## BaPdAgBiSb in P4/nmm, 1 + 1 superlattice
v2-sregTM results
density of states within about 0.4 eV of the Fermi level: 0.390 states/eV per atom

## Hf-V compound HfV$_{3}$ in P4/nmm
DFT-HSE06 results
computed band gap: 0.00 eV

## Sc3ZnN in Pm-3m
DFT-PBEsol results
formation energy: -1.04 eV per atom

## Sr$_{3}$Pb$_{3}$N$_{2}$Bi$_{2}$ in P$\bar{3}$m1, (2+2) SL
DFT-r2SCAN results
density: 7.825 g/cm³
mean distance to the nearest neighbour: 2.692 Å
lattice constant a: 7.175 Å
lattice constant c: 12.66 Å
mean distance from Sr to its 2 nearest neighbours: 2.561 Å
mean distance from Pb to its 2 nearest neighbours: 2.455 Å

## TiSnO4 in P2/c, 1 + 1 superlattice
HSE06+BSE results
binding energy of the lowest direct exciton: 0.722 eV
energy of the lowest bright exciton: 3.960 eV
onset of strong absorption (10 per μm): 3.820 eV
reflectance at 589 nm: 16.04 %
refractive index at 589 nm: 2.336

## TiCo3 in I4/mmm
DFT-r2SCAN results
remark: doubtful: it includes the strain energy of another functional's geometry
formation energy: -0.15 eV per atom

## Ta-Nb-Pd compound TaNbPd$_{6}$ in Pmm2, (1+1) SL
DFT (LDA) results
density of states within about 0.4 eV of the Fermi level: 0.567 states/eV per atom

## Mo-Ru-Co compound MoRuCo in P6$_{3}$/mmc
DFT-PBEsol results
reflectance at 589 nm: 68.05 %
refractive index at 193 nm: 0.838

## CsCl-type AlIr
DFT-HSE06 results
density of states within about 0.4 eV of the Fermi level: 0.191 states/eV per atom

## Ba2FHI2 in P-4m2, tetragonal, 1/1 superlattice
DFT-r2SCAN results
remark: doubtful
hole mass (harmonic mean over directions): 1.703 m_e

## C15 NbCo2 in Fd-3m
DFT-r2SCAN results
volume: 12.4 Å³ per atom
expt.: volume = 12.95 Å³/atom (diffraction)

## rubidium zirconium bromide Rb$_{2}$ZrBr$_{6}$ in Fm$\bar{3}$m
DFT-HSE06 results
volume: 36.1 Å³ per atom

## thorium tin sulfide ThSnS$_{3}$ in P2$_{1}$/m
DFT-PBEsol results
volume: 24.1 Å³ per atom

## AuPO$_{2}$ in Pm
HSE06+D3 results
computed band gap: 0.92 eV

## Bi$_{2}$Ag$_{2}$Sr$_{2}$Se$_{3}$S$_{3}$ in P$\bar{1}$, (2+2) SL
SevenNet-0+D3(BJ) (machine-learned potential) results
bulk modulus: 45 GPa

## Sr$_{2}$CaNBi in P4/mmm
DFT-r2SCAN results
formation energy: -1.12 eV per atom